DFT results

PBE+D3(BJ) gives Rb2Sn2O3 (R-3m) a volume of 23.2 Å³/atom. When it is measured, the volume is 23.07 Å³/atom (diffraction). PET-OMAD-S (machine-learned potential) predicts that CN3Zr4 (Pm-3m) has a volume of 12.0 Å³/atom. PBEsol predicts that Ta3W5 (Pmmm) has a volume of 16.3 Å³/atom. PBE predicts that FeMoNiPt (P4mm) has a volume of 13.6 Å³/atom. PET-OMAD-S (machine-learned potential) gives Ga4Sr (I4/mmm) a volume of 20.5 Å³/atom. Experiment gives it a volume of 21.22 Å³/atom (120 K, diffraction). PBE gives Ti2SnSiO8 (I-4m2) a volume of 11.1 Å³/atom. PBE gives LiAgTaNbO6 (C2) a volume of 13.5 Å³/atom. PBEsol predicts that Al2Cu (C2/m) has a volume of 14.4 Å³/atom. In the lab, Al2Cu (I4/mcm) shows a volume of 14.96 Å³/atom (diffraction). PET-OMAD-S (machine-learned potential) gives Ge2N2O (Cmc21) a volume of 13.8 Å³/atom. When it is measured, the volume is 13.68 Å³/atom (diffraction). PBE predicts that C6GePb2Si3 (P31m) has a volume of 13.3 Å³/atom. PBEsol predicts that GaLi2PTe (P4/mmm) has a volume of 19.6 Å³/atom. PET-OMat-S (machine-learned potential) predicts that Cl6Cs2PbSn (P4/mmm) has a volume of 36.8 Å³/atom. r2SCAN predicts that Al2As2GaInSb2 (Pm) has a volume of 27.5 Å³/atom. MACE-MPA-0 (machine-learned potential) predicts that hexagonal gallium monophosphide has a volume of 21.0 Å³/atom. Experiment gives GaP (F-43m) a volume of 20.24 Å³/atom (diffraction). PBE predicts that Na (Pm-3n) (remark: doubtful) has a volume of 37.4 Å³/atom. When Na (Im-3m) is measured, the volume is 37.98 Å³/atom (78 K, diffraction). PET-MAD-S 1.6 (machine-learned potential) predicts that C2Hf2N3Zr3 (Immm) has a volume of 12.3 Å³/atom. PBEsol predicts that Li2TiO3 (lithium metatitanate) (C2/c) has a volume of 8.5 Å³/atom. r2SCAN predicts that Ag2MgZn3 (Cmcm) has a volume of 16.1 Å³/atom. MACE-MPA-0 (machine-learned potential) predicts that LuO7Si2Y (C2) has a volume of 13.1 Å³/atom. PET-OMAD-S (machine-learned potential) predicts that TaV (Cmmm) has a volume of 15.4 Å³/atom. PET-OMat-S (machine-learned potential) gives FeGa2N2Ni5 (I4/mmm) a volume of 10.8 Å³/atom. SevenNet-0 (machine-learned potential) predicts that AlIn2P3 (I-4m2) has a volume of 24.4 Å³/atom. PBEsol predicts that Al3BP4 (P-43m) has a volume of 18.0 Å³/atom. PBEsol gives cubic SrZrO3 (Pm-3m) a volume of 14.1 Å³/atom. As measured, SrZrO3 (Pnma) has a volume of 13.79 Å³/atom (diffraction). CHGNet 0.3.0 (machine-learned potential) gives C2GeSn3 (P3m1) (remark: doubtful: it relaxed to a cell whose proportions differ from the given one's by over 8%) a volume of 19.9 Å³/atom. PET-OMat-S (machine-learned potential) predicts that ZrTaC2 (P4/mmm) has a volume of 12.0 Å³/atom. GFN1-xTB (tight binding) gives Al2In3P5 (Cm) a volume of 24.5 Å³/atom. rev-vdW-DF2 gives molybdic anhydride-II (P21/m) a volume of 12.8 Å³/atom. In experiments on MoO3 (Pnma), the volume is 12.69 Å³/atom (diffraction). PBE+D3(BJ) predicts that Janus PtSSe (P3m1) has a volume of 18.4 Å³/atom. PW91 predicts that As2Ga3N (Cmc21) has a volume of 19.1 Å³/atom. PBEsol gives ThCu2Si2 (I4/mmm) a volume of 16.2 Å³/atom. MACE-MPA-0 (machine-learned potential) gives YHf2Zr (P-6m2) a volume of 24.7 Å³/atom.